Simulation summary

Calculations on InAl₅N₆ (indium aluminum nitride) [No. 156] (+3.6% shear deformation between [0001] and [112̄0]) with DFT (PBEsol) yield a directionally averaged hole effective mass (harmonic mean) of 0.779 m₀, a strain energy per atom of 3.909 meV/atom and a shear stress of 3.081 GPa.
With LDA (VWN), we obtain for VSn₂S₆ (vanadium tin sulfide) [No. 164] (uniaxial strain ε = +3% along [0001]) a calculated E_g of 0.0 eV.
With DFT (PBEsol), we obtain for an atomically thin sheet of PtMoSe₄ (platinum molybdenum selenide) a density of states N(E) averaged over approximately E_F ± 0.2 eV of 0.766 states/eV per atom.
With PET-OMat-S (machine-learned potential), we obtain for the Fe-Pt-Co compound Fe₉Pt₂Co [No. 123] an E_f of -0.1 eV atom⁻¹.
With PBE+D4, we obtain for NaMgSb (sodium magnesium antimonide) [No. 129] (biaxial ε_∥ = -3.6%, (001) plane) an atomic volume of 26 Å³ per atom. Experiment gives unstrained NaMgSb (P4/nmm) a volume of 27.57 Å³/atom (diffraction).
With AM05, we obtain for a sheet of Pd2SeTe (on the lattice of Ni2SeTe) a density of states N(E) averaged over approximately E_F ± 0.2 eV of 0.673 states/eV per atom.
Calculations on lutetium fluoride (LuF₃) [No. 164] (uniaxial strain ε = -3.6% along [0001]) with DFT (r2SCAN) yield a calculated E_g (direct) of 7.196 eV.
Calculations on Ga3AlN4 [P3m1] with r2SCAN+SOC yield an atomic volume of 11 Å³ per atom.
With DFT (LDA), we obtain for a sheet of PbGeSe2Te (remark: doubtful) an E_vac − E_F of 5.9 eV.
With DFT (PBEsol), we obtain for the Mo-Ir-Cu compound Mo₂IrCu [No. 25] (under an applied pressure of 8 GPa) an atomic volume of 14 Å³ per atom.
Calculations on CrFeO₃ (chromium iron oxide) [No. 161] (biaxial ε_∥ = +2%, (0001) plane) with LDA+U yield a maximum atom-resolved spin moment of 4.118 Bohr magnetons.
Calculations on In₂YAlN₄ (indium yttrium aluminum nitride) [No. 8] with hybrid DFT (HSE06) yield a calculated E_g of 1.7 eV.
With DFT (LDA), we obtain for TiTaSi₄ (titanium tantalum silicide) [No. 38] (+1.5% (001) biaxial strain, out-of-plane dimension fixed) a density of states N(E) averaged over approximately E_F ± 0.2 eV of 0.435 states/eV per atom, a strain energy per atom of 8.496 meV/atom and an avg. in-plane stress (+ = tension) of 5.976 GPa.
With MACE-MPA-0 (machine-learned potential), we obtain for Ba4MgZr5O15 [Cmmm] a lowest optical phonon frequency at Γ (imaginary shown as negative) of -214.4 cm⁻¹.
With HSE06@PBE, we obtain for HfSiO4 [Ima2] a calculated E_g (direct) of 6.114 eV.
Calculations on LiAgH2 [I41/amd] with PET-MAD-S 1.6 (machine-learned potential) (remark: doubtful: it relaxed to a cell whose proportions differ from the given one's by over 8%) yield a lowest optical phonon frequency at Γ (imaginary shown as negative) of 68.46 cm⁻¹.
With Vashishta (force field), we obtain for 27R-silicon carbide (+1% (0001) biaxial strain, out-of-plane dimension fixed) a strain energy per atom of 3.428 meV/atom and an avg. in-plane stress (+ = tension) of 5.109 GPa.
With WC, we obtain for LiZnH2 [P4/mmm] a calculated E_g of 0.0 eV.
With DFT (PBEsol), we obtain for In₂AlN₂As [No. 44] (keeping the In₂GaN₂As lattice) a density of states N(E) averaged over approximately E_F ± 0.2 eV of 0.041 states/eV per atom.
Calculations on ordered GeS₀.₂₅Se₀.₂₅Te₀.₅ [No. 6] with DFT (LDA) (remark: doubtful: it includes the strain energy of another functional's geometry) yield an E_f of -0.1 eV atom⁻¹.
Calculations on B1 lanthanum arsenide (-3% (001) biaxial strain, out-of-plane dimension fixed) with DFT (PBEsol) yield an average nearest-neighbor distance of 2.965 Å, a shortest La–neighbor distance in the first coordination shell of 2.965 Å and a largest La–ligand distance in the first coordination shell of 3.056 Å.
Calculations on ordered Hg₀.₈Zn₀.₂Te [No. 119] with PET-MAD-S 1.6 (machine-learned potential) yield an atomic volume of 34 Å³ per atom.
Calculations on CaMg2Bi2 [P-3m1] (-1.5% uniaxial strain along [0001]) with HSE06@PBE yield a calculated E_g of 1.1 eV.
With DFT (PBEsol), we obtain for NiFe [Pmm2] an atomic volume of 11 Å³ per atom. When NiFe (P4/mmm) is measured, the volume is 11.49 Å³/atom (diffraction).